Simulation summary

- α-HfNI: rev-vdW-DF2 formation energy from the elements -1.5 eV per atom
- Si:Ga (N_Ga = 10^20.12 cm⁻³, T$_{growth}$ = 800 °C): VASP (PBEsol with hybrid band edges) log₁₀ of the free-hole density n$_h$ in cm⁻³ 20.12, acceptor ionization energy 0.0431 eV, log₁₀ solid solubility (cm⁻³) 19.21, supersaturation expressed as a chemical potential difference 0.401 eV
- Mg$_3$PN in Pnma, no. 62: DFT (r2SCAN) V/N 14 Å³ per atom
- CuBe$_2$AlTe$_4$ (100) in I-4, no. 82: HSE06, with the vacuum from r2SCAN+rVV10 ionisation energy calculated with HSE06 5.33 eV, depth of the HSE06 conduction band edge below the vacuum level at the most stable surface 3.03 eV
- BAs with 10^19.05 beryllium dopant atoms per cubic centimetre, synthesized at 900 °C with the anion share set to 1: VASP (PBEsol) (remark: in holes, at the solubility limit) log10 of the doping limit per cubic centimeter 19.87
- cubic Laves phase LaAl$_2$ (111) in Fd-3m, no. 227: RPBE RPBE energy of CH$_4$ fragments coadsorbed on neighboring sites 0.44 eV
- Ni$_3$BeAlSi in Cmcm, no. 63: DFT (r2SCAN) total magnetic moment per atom 0.0 μB/atom
- HfO2: monoclinic HfO2 with 1 Al and 1 N added, and 1 Hf and 2 O removed, in charge state −2, structure 9db494: DFT (r2SCAN) relative energy (starting structure = 0) -0.25 eV
- BaIr$_2$Ge$_2$ in P2$_1$/c, no. 14: r2SCAN+rVV10 formation energy from the elements -0.7 eV per atom
- KHo(CO$_3$)$_2$ in C2/c, no. 15: hybrid DFT (HSE06) (remark: 4f levels left out) calculated band gap 6.3 eV
- ZrTe$_5$ in Cmcm, no. 63: DFT-PBE V/N 37 Å³ per atom
- Si: silicon with 3 Si and 1 H added, in charge state +1, structure bc4135: our DFT code (PBEsol) relative energy (starting structure = 0) 1.28 eV
- BaBePH (11-20) in P3m1, no. 156: r2SCAN+rVV10 ionization potential (IP) 3.8 eV
- K$_2$SnO$_2$ in P2$_1$2$_1$2$_1$, no. 19, H$_{\mathrm{i}}$ center: the study of a defect (r2SCAN, against HSE06's band edges) formation energy of the defect with the Fermi level at mid-gap, under growth conditions that favour it 1.33 eV
- full-Heusler Co$_2$TiSn: DFT (r2SCAN) V/N 14 Å³ per atom [expt.: volume 13.91 Å³/atom (diffraction)]
- YMgGeCl in P3m1, no. 156: DFT (r2SCAN) calculated band gap 1.5 eV
- AcPdBiTe in P4/nmm: DFT-PBE formation energy from the elements -0.9 eV per atom
- IrB$_3$S$_3$ in Cm, no. 8, compare: mixture: DFT-PBEsol volume V from the PBE functional revised for solids (PBEsol) 11.92 Å³ per atom, PBEsol formation energy -0.365 eV per atom
- Cd(OH)$_2$ in P-3m1, no. 164: r2SCAN+rVV10 total magnetic moment per atom 0.0 μB/atom
- Li$_6$CaThN$_4$ in P2/m, no. 10: DFT (r2SCAN) formation energy from the elements -0.8 eV per atom
- CsSiN$_2$H in Pca2$_1$, no. 29: r2SCAN+rVV10 total magnetic moment per atom 0.0 μB/atom
- ScInSn in I41/amd, (001) surface: learned potential, on a structure that it relaxed and DFT didn't adsorption energy of atomic hydrogen with the structure optimized and evaluated by a machine-learning potential 0.09 eV, adsorption energy of atomic nitrogen with the structure optimized and evaluated by a machine-learning potential -0.98 eV, MLIP adsorption energy difference (H minus N) at MLIP-optimized geometries 1.06 eV
- InP: InP with 2 C and 2 O added, and 1 In and 1 P removed, in charge state −2, structure e4e832: our DFT code (PBEsol) relative energy (starting structure = 0) -2.08 eV
- BiHgO2Cl in R-3m: r2SCAN+rVV10 V/N 20 Å³ per atom
- LiMo2Ni6 in Immm: DFT (r2SCAN) total magnetic moment per atom 0.0 μB/atom
- SrSn$_3$S$_4$ in Cm, no. 8: DFT (r2SCAN) formation energy from the elements -1.0 eV per atom
- TaReO$_6$ in C2/m, no. 12: r2SCAN+rVV10 ρ 7.40 g/cm3, energy of cohesion 6.44 eV per atom
- WS$_2$ with 10^20.46 niobium dopant atoms per cubic centimetre, synthesized at 1100 °C with the anion share set to 0.85: HSE06 defect energies with mass action (remark: an upper limit) base-10 logarithm of the compensating charge per cubic centimeter 12
- NaPt$_3$ (111) in Pm-3m, no. 221: DFT-PBE surface formation energy 0.9 J m-2
- ScZr$_2$W$_6$ (0001) in P-3m1, no. 164: DFT-PBE surface formation energy 2.5 J m-2
- TlAsSe₂ in P2₁, no. 4: DFT (r2SCAN) calculated smallest direct gap 1.48 eV
- ScNi$_2$Zn in Fm-3m, no. 225: DFT (r2SCAN) V/N 13 Å³ per atom